{"formula": "LuAgSn", "sg": "P63mc, no. 186", "xc": "SOGGA", "D(E) averaged from about 0.2 eV below to about 0.2 eV above E_F [states/eV per atom]": 0.166}
{"formula": "TaNbO4", "sg": "I41, no. 80", "case": "neutral missing O atom (VO) (site 2 of 4), 24-atom supercell, elemental reference states", "xc": "LDA", "remark": "doubtful: it includes the strain energy of another functional's geometry", "defect formation energy [eV]": 6.5}
{"formula": "Na2ZnSiSe4", "sg": "I-4, no. 82", "case": "(100) surface, film thickness 6.7 Å", "xc": "GGA-PBEsol", "surface energy σ [J m-2]": 0.3}
{"formula": "CsRbLa2O4", "sg": "P-6m2, no. 187", "case": "(11-20) surface, film thickness 7.4 Å", "xc": "HSEsol", "conduction band minimum below the vacuum level [eV]": 0.6}
{"formula": "Na2CdSTe", "sg": "P3m1, no. 156", "xc": "r²SCAN", "formation enthalpy [eV per atom]": -1.0}
{"formula": "Sr3ScTa2O9", "sg": "P-3m1, no. 164", "case": "neutral missing Sr atom (VSr) (site 2 of 2), 30-atom supercell, elemental reference states", "xc": "LDA", "remark": "doubtful: it includes the strain energy of another functional's geometry", "defect formation energy [eV]": 3.2}
{"formula": "MgCu2Se2", "sg": "R-3m, no. 166", "case": "(11-20) surface, film thickness 11.7 Å", "xc": "r²SCAN", "VBM depth below vacuum [eV]": 5.0}
{"formula": "ZrTiPd2Cu2Al2", "sg": "P-4m2, no. 115", "xc": "AM05", "atomic volume [Å^3/atom]": 15}
{"formula": "Sc2ZrAlC", "sg": "P4/mmm, no. 123", "case": "neutral missing Zr atom (VZr), 30-atom supercell, elemental reference states", "xc": "HSE06", "remark": "doubtful: it includes the strain energy of another functional's geometry", "defect formation energy [eV]": 3.4}
{"formula": "MnFe6Ga6", "sg": "Immm, no. 71", "case": "neutral missing Ga atom (VGa) (10-fold site), 26 atoms per supercell", "xc": "r²SCAN", "D(E) averaged from about 0.4 eV below to about 0.4 eV above E_F [states/eV per atom]": 0.459, "spin polarisation near the Fermi level [%]": -25.42, "total magnetic moment per cell [Bohr magnetons]": 32.59, "largest local spin magnetic moment μ_spin [Bohr magnetons]": 3.974}
{"formula": "Ti2NbMo3", "sg": "Amm2, no. 38", "xc": "GGA-PBEsol", "lowest optical-branch frequency at the BZ center (negative for an imaginary mode) [cm-1]": 125.2}
{"formula": "InGaS2", "sg": "C2/c, no. 15", "case": "(100) surface, film thickness 11.7 Å", "xc": "HSE06", "remark": "doubtful: it includes the strain energy of another functional's geometry", "surface energy σ [J m-2]": 0.0}
{"formula": "Al2BiSbO8", "sg": "Cmmm, no. 65", "case": "Al-site Hg (HgAl), 1 of 4 replaced", "xc": "r²SCAN", "length of lattice vector a [Å]": 6.455, "length of lattice vector b [Å]": 6.634, "unit-cell edge length c [Å]": 6.356, "mean distance between the dopant and its 6 nearest neighbours [Å]": 2.192, "relative change in volume per atom [%]": 6.332}
{"formula": "Ba4PdAu", "sg": "C2/c, no. 15", "case": "(001) surface, film thickness 12.7 Å", "xc": "HISS", "remark": "doubtful: it includes the strain energy of another functional's geometry", "surface energy σ [J m-2]": 0.3}
{"formula": "TaMoFe4", "sg": "F-43m, no. 216", "case": "Mo-site Re (ReMo), 1 of 4 replaced", "xc": "mBEEF", "D(E) averaged from about 0.4 eV below to about 0.4 eV above E_F [states/eV per atom]": 0.965, "spin polarisation near the Fermi level [%]": -1.02, "total magnetic moment per cell [Bohr magnetons]": 37.97, "largest local spin magnetic moment μ_spin [Bohr magnetons]": 2.425}
{"formula": "barium zirconate", "sg": "R-3c, no. 167", "case": "(10-10) surface, film thickness 5.1 Å", "xc": "HSEsol", "computed electronic band gap [eV]": 4.2, "measured": "bulk BaZrO3 (cubic perovskite, Pm-3m): band gap = 4.8 eV (powder, UV-visible spectroscopy)"}